First-principles data

formula & symmetry & case & method & remark & result & expt. \\
\hline
CuPdYLa & Amm2, #38 & - & HSE06 & - & formation enthalpy -0.60 eV atom⁻¹ & - \\
SrCaPt3Zn & R3m & - & BEEF-vdW & without LO-TO splitting & highest-frequency Γ mode without LO–TO splitting 203 cm^-1 & - \\
Rh6BaSi4 & P-6m2, #187 & - & HSE06 & - & formation enthalpy -0.99 eV atom⁻¹ & - \\
Sc2AlN3 & C2/m & +2.25% shear strain between [010] and [100] & HSE06 & - & min. optical phonon freq. at Γ (imag. as negative) 87.71 cm^-1 & - \\
CsC2O2 & C2/m & -2.4% uniaxial strain along [010] & r2SCAN & - & static εr 5.7 & - \\
MnCu2SiSe2Te2 & Fmm2, #42 & - & PBEsol+U & - & electron effective mass m* 0.11 m_e & - \\
Ga3In2P3Se3 & Pmm2, #25 & - & r2SCAN & - & volume 24.3 Å³ per atom & - \\
HgZn3Se4 & R3m & - & PBEsol & without LO-TO splitting & highest-frequency Γ mode without LO–TO splitting 231 cm^-1 & - \\
SnNa2TeO6 & R-3, #148 & - & CAM-B3LYP+SOC & - & theoretical minimum direct band gap 5.963 eV; Hill shear modulus 85.15 GPa; Hill Young's modulus EH 218.0 GPa; C11 308.7 GPa; C12 105.2 GPa; C13 98.66 GPa & - \\
scheelite VLuO4 & - & at p = 20 GPa & rev-vdW-DF2 & - & volume 10.3 Å³ per atom & VLuO4 (I41/amd) at ambient pressure: volume 12.80 Å³/atom (298 K, diffraction) \\
Si5CGe4 & I-4m2 & - & r2SCAN & - & volume 18.7 Å³ per atom & - \\
Ge5C3 & I-42m, #121 & - & GFN1-xTB (tight binding) & - & electron effective mass m* 0.14 m_e & - \\
TiZn2Si & P4/mmm & - & r2SCAN & - & unit-cell edge length a 3.760 Å; c-axis lattice parameter 3.965 Å; crystal density 6.122 g/cm3; mean distance to the closest neighbouring atom 2.659 Å & - \\
HfZrPtS6 & Cm & - & r²SCAN+rVV10 & - & average distance between S and its 3 nearest neighbours 2.508 Å & - \\
B4P2AsSb & P-4m2, #115 & - & LDA & - & theoretical band gap Eg 0.61 eV & - \\
Mg2Si & Fm-3m, #225 & [111] axis strained by +2%, remaining dimensions unchanged & vdW-DF3-opt2 & - & theoretical band gap Eg 0.15 eV & unstrained Mg2Si (antifluorite, Fm-3m): band gap 0.77 eV (0 K) \\